PBEsol predicts that HfTaPt10 (space group C2/m) (-3% biaxial strain in the (001) plane) (remark: without LO-TO splitting) has a top zone-centre optical mode of 203 cm⁻¹. HSE06+D3(BJ) gives N2SeS2O2 (space group C2/c) (remark: without LO-TO splitting) a top zone-centre optical mode of 1273 cm⁻¹. HSE06 gives the Hf-Ti-Zn-In compound HfTiZnIn (space group P4mm) (remark: without LO-TO splitting) a top zone-centre optical mode of 219 cm⁻¹. PBEsol predicts that Tl2CdPbBr6 (thallium cadmium lead bromide) (space group R3) (fixed Tl2SrPbBr6 cell) (remark: without LO-TO splitting) has a top zone-centre optical mode of 141 cm⁻¹. HSE06 gives PdPtH6 (palladium platinum hydride) (space group R-3) (remark: without LO-TO splitting) a top zone-centre optical mode of 2109 cm⁻¹. HSE06 gives GaScIn2N4 (gallium scandium indium nitride) (space group Cm) (-1% biaxial strain parallel to (100)) (remark: without LO-TO splitting) a top zone-centre optical mode of 647 cm⁻¹. optB88-vdW predicts that zincblende boron phosphide (space group F-43m) (-1.6% strain applied along the [001] axis) (remark: without LO-TO splitting) has a top zone-centre optical mode of 815 cm⁻¹. Experiment gives unstrained BP (zinc blende, F-43m) a highest zone-centre phonon of 794 cm⁻¹ (300 K, Raman scattering). PET-OMat-S (machine-learned potential) gives the Y-Zr-Ir-Al compound YZrIr2Al (space group I-4m2) (remark: without LO-TO splitting) a top zone-centre optical mode of 331 cm⁻¹. Stillinger-Weber (force field) gives Zn2Cd3SSe4 (space group Imm2) (remark: without LO-TO splitting) a top zone-centre optical mode of 365 cm⁻¹. r2SCAN predicts that NiCuTe (nickel copper telluride) (space group F-43m) (at 10 GPa) (remark: without LO-TO splitting) has a top zone-centre optical mode of 254 cm⁻¹. HSE06 gives Pb6S5Se (space group C2/m) (remark: without LO-TO splitting) a top zone-centre optical mode of 224 cm⁻¹. CHGNet 0.3.0 (machine-learned potential) predicts that Ga4BAs5 (space group I-4m2) (+2% strain applied along the [100] axis) (remark: without LO-TO splitting) has a top zone-centre optical mode of 341 cm⁻¹.